Simulation summary

Compound & Symmetry & Case & experimental value & Method & Remark & Result \\
\hline
Na2MnF6 & Fm-3m & - & - & r2SCAN & - & largest spin moment on one atom 2.506 μB \\
Ba3Fe2MoO9 & P63/mmc & - & - & r2SCAN & - & largest spin moment on one atom 4.030 μB \\
BaFeSnTe$_{4}$ & I$\bar{4}$ & - & - & PBE & - & largest spin moment on one atom 3.119 μB \\
Li2MnSiO4 & Fmm2 & - & - & PBEsol+U & - & largest spin moment on one atom 3.978 μB \\
LiFeP$_{2}$O$_{7}$ & P2$_{1}$ & uniaxial [001] strain of -1% & unstrained LiFeP2O7 (P21): ordered moment = 4.6 μB (for Fe, at 1.5 K) & PBE & not the ground state & largest spin moment on one atom 4.079 μB; energy relative to the unstrained cell 0.429 meV/atom; uniaxial stress, positive in tension -0.981 GPa \\
VOCl & - & 2D sheet & - & r2SCAN & - & largest spin moment on one atom 1.529 μB \\
BaSrMnWO6 & F-43m & at a pressure of 16 GPa & - & PBE+U & doubtful: the k-mesh, or the interpolation on it, may be too coarse & largest spin moment on one atom 3.832 μB \\
Li$_{6}$Cr$_{2}$O$_{7}$ & P2$_{1}$/c & - & - & r2SCAN & - & largest spin moment on one atom 1.990 μB \\